{"compound": "C15 NdIr₂", "method": "DFT (PBEsol)", "a-axis lattice constant [Å]": 7.596, "measured": "a = 7.605 Å (C15 Cu2Mg type)"}
{"compound": "Pd₃P₂S₈", "space_group": "#164", "method": "OFR2", "a-axis lattice constant [Å]": 6.902, "length of lattice vector c [Å]": 7.286, "measured": "a = 6.836, c = 7.239 Å (trigonal, single crystal)"}
{"compound": "LiCrGe₂O₆ pyroxene", "method": "HSE06+D3", "V/N [A^3/atom]": 10.6, "measured": "volume = 10.79 Å³/atom (295 K, diffraction)"}
{"compound": "monoclinic CrCl₃", "method": "DFT (r2SCAN)", "site-resolved spin magnetic moment of Cr [Bohr magnetons]": 2.71, "measured": "CrCl3 (hexagonal): ordered moment = 2.7 μB (for Cr, neutron diffraction)"}
{"compound": "orthorhombic perovskite SmFeO₃", "method": "HSE06+D3", "remark": "4f levels left out", "calculated VBM–CBM gap [eV]": 3.61, "measured": "optical gap = 2.06 eV"}
{"compound": "Fe₂(SeO₃)₃", "space_group": "#176", "method": "DFT (PBE)", "formation energy [eV per atom]": -0.91, "measured": "Fe2(SeO3)3 (phase not stated): formation enthalpy = -1706.2 kJ/mol, or -1.2631 eV/atom (298 K)"}
{"compound": "Ta", "space_group": "#229", "method": "hybrid DFT (HSE06)", "V/N [A^3/atom]": 18.1, "measured": "volume = 18.01 Å³/atom (diffraction)"}
{"compound": "A15 Cr₃Ga", "method": "revPBE", "magnetic moment per atom [Bohr magnetons per atom]": 0.00}
{"compound": "pyrochlore Y2Ti2O7", "space_group": "Fd-3m", "method": "revPBE", "V/N [A^3/atom]": 12.1, "measured": "volume = 11.70 Å³/atom (293 K, diffraction)"}
{"compound": "A15 V₃Ir", "space_group": "#223", "method": "DFT (PBE)", "longitudinal sound speed [km/s]": 6.21, "transverse acoustic velocity [km/s]": 3.43, "TD [K]": 474, "measured": "Debye temperature = 460 K (A15)"}
{"compound": "Yb₂CdS₄ thiospinel", "method": "BEEF-vdW", "remark": "in its own antiferromagnetic order", "magnetic moment per atom [Bohr magnetons per atom]": 0.00}
{"compound": "Mn₂O₃", "space_group": "#61", "method": "BLYP", "formation energy [eV per atom]": -1.78, "measured": "formation enthalpy = -958 kJ/mol (orthorhombic)"}
{"compound": "La4FeSb2Se10", "space_group": "Pbcm", "method": "HSE06+D3", "remark": "D3 may have made this false", "formation energy [eV per atom]": -1.59}
{"compound": "trirutile ZnTa₂O₆", "method": "PBE0", "optical permittivity ε_opt": 4.64}
{"compound": "LiSrAl₃N₄", "space_group": "#2", "system": "on the r2SCAN structure", "method": "B3LYP", "calculated VBM–CBM gap [eV]": 4.67, "measured": "optical gap = 4.7 eV"}
{"compound": "ThS", "space_group": "Fm-3m", "method": "r2SCAN0", "formation energy [eV per atom]": -2.11, "measured": "formation enthalpy = -418.7 kJ/mol (face-centred cubic)"}
{"compound": "cubic Cs₂KMnF₆", "method": "BEEF-vdW", "formation energy [eV per atom]": -2.89}
{"compound": "OsAl₂", "space_group": "#139", "method": "DFT (r2SCAN)", "V/N [A^3/atom]": 13.8}
{"compound": "GaCl3", "space_group": "C2/m", "method": "PBE0", "V/N [A^3/atom]": 36.5, "measured": "volume = 29.31 Å³/atom (diffraction)"}
{"compound": "FeSi-type PdGa", "method": "HSE06+D3", "formation energy [eV per atom]": -0.86, "measured": "formation enthalpy = -143.2 kJ/mol (powder, direct synthesis calorimetry)"}
{"compound": "ZnBr₂", "space_group": "#142", "method": "BLYP", "remark": "it relaxed far from the starting structure", "formation energy [eV per atom]": -0.98, "measured": "formation enthalpy = -328.7 kJ/mol (298 K)"}
{"compound": "rock-salt BaSe", "method": "vdW-DF-cx", "formation energy [eV per atom]": -2.12, "measured": "formation enthalpy = -89 kcal/mol, or -1.93 eV/atom (298.15 K)"}
{"compound": "Na₃MoO₄Cl", "space_group": "#129", "method": "DFT (r2SCAN)", "a-axis lattice constant [Å]": 7.440, "length of lattice vector c [Å]": 5.291, "measured": "a = 7.494, c = 5.341 Å (296 K, diffraction)"}
{"compound": "BaCu₂GeS₄", "space_group": "#152", "system": "on the r2SCAN structure", "method": "r2SCANh", "calculated minimum direct band gap [eV]": 2.18, "measured": "band gap = 2.49 eV (UV-vis diffuse reflectance)"}